DFT results

compound & symmetry & case & functional & remark & result & measured \\
\hline
Lu$_2$FeO$_4$ & #64 & - & PBE+U & - & theoretical E$_{CBM}$ − E$_{VBM}$ over the mesh k-points only (may exceed the true E$_g$, taken as 0 if below 0.1 eV) 1.81 eV & - \\
WO3 & P-421m & +1.5% uniaxial strain along [110] & PBEsol & - & softest optical mode frequency at q = 0 (negative if unstable) 38.06 cm-1 & - \\
LiRuZn2 & Fm-3m & - & PBE & - & D$_{calc}$ 7.269 g/cm3; nearest-neighbor distance averaged over all atoms 2.607 Å; lattice parameter a 6.020 Å; average Li-site bond length (8 nearest neighbors) 2.607 Å & - \\
Ga$_2$AlN$_3$ & #156 & - & PBEsol & - & softest optical mode frequency at q = 0 (negative if unstable) 121.5 cm-1 & - \\
TiSiN$_2$O & #4 & (001) biaxial strain, ε = +3% & r²SCAN & - & theoretical E$_g$^dir 2.742 eV & - \\
zinc blende GaN & #216 & - & PBE+D3(BJ) & - & G$_H$ 101.5 GPa; polycrystalline Young's modulus (Hill) 255.9 GPa; stiffness matrix element C11 257.8 GPa; stiffness matrix element C12 138.6 GPa; stiffness matrix element C44 145.0 GPa & C11 285 GPa (4.7 K, picosecond acoustics); GaN (F-43m): Young's modulus 293 GPa (film, Berkovich nanoindentation), C12 149 GPa (film, 515 nm, 295 K, surface Brillouin scattering), C44 157.7 GPa (film, 515 nm, 295 K, surface Brillouin scattering); GaN (P63mc): shear modulus 120 GPa (isotropic average) \\
Ba$_2$TiPbO$_6$ & #38 & - & PBEsol & - & θ$_D$ from elastic constants 409.8 K & - \\
TaP & I41md & - & PBEsol & - & stiffness matrix element C44 121.4 GPa; Poisson's ratio (Hill) 0.261; longitudinal acoustic velocity (polycrystalline average) 5.832 km s⁻¹; isotropic aggregate V$_S$ 3.318 km s⁻¹; θ$_D$ from elastic constants 440.8 K & - \\
ScAl3O6 & R3 & - & PBEsol & - & CBM effective mass 2.39 m_e & - \\
ZrC & P63mc & - & PBEsol & - & softest optical mode frequency at q = 0 (negative if unstable) 92.43 cm-1 & - \\
TaAl & P-6m2 & - & EAM (force field) & doubtful: it relaxed to a cell whose proportions differ from the given one's by over 8%; without LO-TO splitting & top zone-centre optical mode 212 cm-1 & - \\
Hg3SeTe2 & P3m1 & - & PET-MAD-S 1.6 (machine-learned potential) & - & mean atomic volume 33.6 A^3/atom & - \\
NiCu$_3$ & #166 & - & PBE & - & electronic density of states near the Fermi level (within about 0.2 eV) 0.508 states/eV per atom; mean Fermi velocity ⟨v$_F$⟩ 5.546 10⁵ m/s; spin polarization ratio near the Fermi energy -9.14 %; maximum local spin moment 0.187 μ_B & - \\
ordered In$_2$S$_{1.5}$Se$_{1.5}$ & #155 & - & r²SCAN & - & formation energy from the elements -0.69 eV per atom & - \\
HfSc3N4 & Pm-3m & -1.5% uniaxial strain along [001] & revPBE & - & theoretical energy band gap 0.00 eV & - \\
ordered In$_{0.5}$Ga$_{0.5}$Se & #160 & - & PBE+D3 & doubtful: the gap is so narrow that the bands may be inverted & CBM effective mass 0.07 m_e & - \\
LiAg$_3$ & #194 & (0001) biaxial strain, ε = +2% & PBE & - & DOS(E$_F$) 0.300 states/eV per atom; total energy per atom referenced to zero strain 5.862 meV per atom; average in-plane stress (tensile positive) 2.323 GPa & - \\
Eu$_2$Au$_2$Cd & #127 & - & PBE+U & - & lattice parameter a 8.093 Å; lattice parameter c 4.256 Å & - \\
Li$_2$TaNbO$_6$ & #148 & sheared by +3% between the [11-20] and [1-100] axes & PBE & doubtful & hole conductivity effective mass (directional harmonic mean) 1.792 m_e & - \\
BaGd & Pm-3m & +1% biaxial strain in the (001) plane & r²SCAN & - & magnetic moment per atom 3.99 μB/atom & - \\
CsTiBr$_3$ & #194 & +3% uniaxial deformation along [1-100], cell otherwise fixed & PBE & - & nearest-neighbor distance averaged over all atoms 2.922 Å; shortest Cs nearest-neighbour distance 3.864 Å; longest Cs bond length in the first coordination shell 4.102 Å & - \\
In5B2P4As3 & R3m & - & PET-OMat-S (machine-learned potential) & - & G$_H$ 13.33 GPa; polycrystalline Young's modulus (Hill) 37.26 GPa; stiffness matrix element C11 65.63 GPa; stiffness matrix element C12 59.97 GPa; stiffness matrix element C13 40.13 GPa; stiffness matrix element C33 146.2 GPa & - \\
SrCd2As2 & P-3m1 & on the lattice of SrCu2As2 & HSE06 & - & theoretical E$_g$^dir 0.957 eV & - \\
FePt & #187 & - & PBEsol & - & theoretical energy band gap 0.00 eV & FePt (P4/mmm): band gap 0 eV (metallic, no gap) \\
In$_6$GaP$_5$As$_2$ & #107 & (001) biaxial strain, ε = +2.4% & r²SCAN & - & mean atomic volume 21.4 A^3/atom & - \\
TaNb2Co8Ni & Pmm2 & - & r²SCAN & - & magnetic moment per atom 0.38 μB/atom & - \\
RuCoIrSi$_6$ & #44 & - & r²SCAN & doubtful: it includes the strain energy of another functional's geometry & formation energy from the elements -0.43 eV per atom & - \\
K$_2$GeAs$_2$ & #72 & - & PBEsol & - & CBM effective mass 1.08 m_e & - \\
PbWO$_5$ & #7 & - & PBE & doubtful: the gap is so narrow that the bands may be inverted & CBM effective mass 0.53 m_e & - \\
TiSnS$_4$ & #74 & +0.5% [010] uniaxial strain & PBE & - & longest Ti bond length in the first coordination shell 2.493 Å; average strain perpendicular to the loading direction -0.129 % & - \\
BaCaRu$_2$O$_6$ & #121 & at the lattice parameters of SrCaRu$_2$O$_6$ & PBE & - & nearest-neighbor distance averaged over all atoms 2.100 Å; average Ba-site bond length (8 nearest neighbors) 2.706 Å & - \\
ordered Mg$_{0.5}$Zn$_{0.5}$O & #166 & (0001) biaxial strain, ε = -1.5% & PBE+D3(BJ) & - & mean atomic volume 9.4 A^3/atom & - \\